Computed values

When rock-salt SnTe [Fm-3m] is calculated with DFT-PBEsol, the bulk modulus K is 47 GPa. Measurements on it find a bulk modulus of 37.8 GPa (isotropic average of measured elastic constants).
When orthorhombic ZrGe2SiO8 [Imm2, no. 44] is calculated with DFT (LDA), the theoretical band-gap energy is 2.35 eV.
When trigonal AuCuSn2 [P-3m1, no. 164] (-1.2% uniaxial strain parallel to [0001]) is calculated with DFT-PBEsol, the average transverse strain is 0.353 %.
We ran MACE-MPA-0 (machine-learned potential) on orthorhombic WTaSi2 [Pmc21, no. 26] and found that its V/N is 14.7 Å³/atom.